Simulation summary

Measurements on undoped NiO (R-3m) find a band gap of 4.0 eV (powder, O K-edge x-ray emission and absorption). At the PBE level, a copper dopant on a nickel site in NiO in R-3m, No. 166 (on 1 of 14 sublattice sites) shows a calculated widest gap near the Fermi level of 0.309 eV. At the PBEsol level, NbRuSr2O6 in I4/m, No. 87 shows a net magnetic moment of 0.10 μB/atom. At the PET-OMat-S (machine-learned potential) level, a neutral Sn vacancy in SnSi5C6 in P3m1 (48-atom cell, from the pure elements) shows a formation energy of 3.61 eV. According to PET-OMat-S (machine-learned potential), the (110) surface of ScVSi4 in F222 (6.2 Å film) has a surface energy of 1.69 J/m2. At the optB86b-vdW level, an antimony dopant on a tin site (site 2 of 2) in a sheet of ordered Sn0.75Si0.25S2 (on 1 of 6 sublattice sites) shows a work function of 5.82 eV. According to PBE+D3, LiSrAlIn2P4 in P-42m has a volume of 25.0 Å³/atom. Experimentally, bulk In2S3 (I41/amd) has a band gap of 2.1 eV. According to PW91, a (10-11)-oriented surface of corundum-type In2S3 (8.2 Å thick) has a calculated band gap of 1.45 eV. Experiment gives TaS2 (P63/mmc) a formation enthalpy of -354 kJ/mol, or -1.223 eV/atom (powder, Kubaschewski's thermochemical tables). At the PET-OMAD-S (machine-learned potential) level, 2H-TaS2 in P63/mmc (remark: doubtful: it includes the strain energy of another functional's geometry) shows a formation energy of -1.12 eV/atom.